DFT results

As measured, ZnSe (F-43m) has a band gap of 2.7 eV (bulk). We ran PBE on zinc-blende ZnSe in F-43m and found that its computed Eg is 1.22 eV. Measurements on BeTe (F-43m) find a band gap of 2.8 eV (zinc blende, 300 K, indirect, optical reflection). We ran HSEsol on zinc-blende beryllium telluride and found that its computed Eg is 2.53 eV. When half-Heusler LiCdN is calculated with B3LYP, the computed Eg is 0.58 eV. When MgSe (zincblende, F-43m) is measured, the band gap is 4.0 eV. We ran PBEsol on B4 magnesium selenide and found that its computed Eg is 2.52 eV. When AlP (zincblende, F-43m) is measured, the band gap is 2.45 eV (298 K, indirect). When wurtzite aluminum phosphide is calculated with HSE06, the computed Eg is 2.68 eV. When MoW₂ in P3̄m1 (fixed TiW₂ cell) is calculated with LDA, the computed Eg is 0.00 eV. When Li2O (Fm-3m) is measured, the band gap is 8.0 eV. When lithium oxide in Fm3̄m is calculated with GW (G₀W₀@PBEsol), the computed Eg is 7.40 eV. When AgTi₃ in I4/mmm is calculated with PBE, the computed Eg is 0.00 eV. We ran PBE on ordered Sn₀.₅Ge₀.₅O₂ in Cmmm and found that its computed Eg is 1.01 eV. When KCaF3 (Pnma) is measured, the band gap is 10.86 eV. We ran PBEsol on potassium calcium fluoride fluoroperovskite in Pm3̄m and found that its computed Eg is 6.26 eV. As measured, AlN (wurtzite, P63mc) at ambient pressure has a band gap of 6.2 eV (298 K). We ran HSE06@PBE on wurtzite aluminum nitride (at 10 gigapascals) and found that its computed Eg is 5.97 eV. When CdPbO₃ in R3̄c is calculated with r2SCAN, the computed Eg is 0.00 eV.